NdMoBO6 (P21/c): calculated and measured properties

Volume: calculated: r2SCAN+D4 12.35 Å³/atom; r2SCAN meta-GGA 12.48 Å³/atom | experiment: 12.36 Å³/atom (292 K, diffraction)